Computed values

rocksaline MgMoN2, +3% biaxial strain in the (10-10) plane by vdW-DF3-opt1 -> atomic volume 10.1 Å³/atom [experiment: unstrained MgMoN2 (P63/mmc): volume 9.68 Å³/atom (298 K, diffraction)]
1T-PdSe2 (P-3m1), +2% uniaxial strain along [0001], other dimensions held by r2SCAN meta-GGA -> DOS within ~0.2 eV of EF 0.370 states/eV per atom, mean Fermi velocity ⟨vF⟩ 4.724 10⁵ m/s, E_strained − E_unstrained 0.971 meV/atom, axial stress under uniaxial loading (tensile positive) 0.628 GPa